Calculated properties

formula	symmetry	system	method	volume [Å³ per atom]	expt.
As2In6N3P	P3m1, No. 156	P3m1 ordered phase, 8% dissimilar pairs	r²SCAN	21.1	-
Ag2Bi3In	Amm2, No. 38	-	r²SCAN	26.7	-
SSe7Sn3Zr	Cm, No. 8	-	r2SCAN+rVV10	26.0	-
ordered BaMg0.5Hg0.5As2	I-4m2, No. 119	-	GGA-PBEsol	25.9	-
LaRbS2	R-3m, No. 166	-	CHGNet 0.3.0 (machine-learned potential)	31.1	volume 30.54 Å³/atom (293 K, diffraction)
PtS4V	P-3m1, No. 164	-	r2SCAN+rVV10	18.5	-
O8Pt3	R-3, No. 148	-	PET-OMAD-S (machine-learned potential)	10.5	-
TiSe	Pnma	-2.4% biaxial strain in the (001) plane	SevenNet-0 (machine-learned potential)	17.2	unstrained TiSe (Pnma): volume 17.56 Å³/atom (diffraction)
NiAu	Pm-3m	-	r²SCAN	13.9	-
β-GeO8P2Sr	-	ε_biax = +1.2% in the (001) plane	r²SCAN	12.4	unstrained GeO8P2Sr (C2/c): volume 12.17 Å³/atom (293 K, diffraction)
Ba2Sr4N3H3	C2/m	+1% biaxial strain in the (010) plane	HSE	21.0	-
CsCl-type RhIn	Pm-3m	+1.5% uniaxial strain along [111]	r²SCAN	16.6	unstrained RhIn (Pm-3m): volume 16.32 Å³/atom (diffraction)
Pd3PtCu4	P4/mmm	P4/mmm order with 50% unlike pairs	GGA-PBEsol	13.0	-
AgGaTe2	I-42d	at 0.5 GPa	GGA-PBEsol	29.5	AgGaTe2 (I-42d) at ambient pressure: volume 29.51 Å³/atom (diffraction)
AgAu2Pd4	C2, No. 5	Imm2 configuration	r²SCAN	16.0	-
NpSi3	P4/mmm, No. 123	ε_biax = +1.6% in the (001) plane	HSE	17.1	-
Pd3Y2Zn	P4/mmm, No. 123	ε_biax = +2% in the (001) plane	PET-OMat-S (machine-learned potential)	19.6	-
CaGe2Rh3	P6/mmm, No. 191	-	r²SCAN	17.0	-
Co3Cu2Ni	P4mm, No. 99	-	GGA-PBEsol	10.7	-
MnIrCoAl	P4/nmm	+0.8% uniaxial strain along [001]	PET-OMat-S (machine-learned potential)	13.0	-
Rb2ZrI3Br3	R-3m	-	PET-OMAD-S (machine-learned potential)	37.9	-
ordered Cs0.5Rb0.5CaAs	P4mm, No. 99	-	r²SCAN	36.3	-
Al5Ni	P-3m1, No. 164	-	WC	14.9	-
Mo2InGaO8	Imm2	-	r²SCAN	11.4	-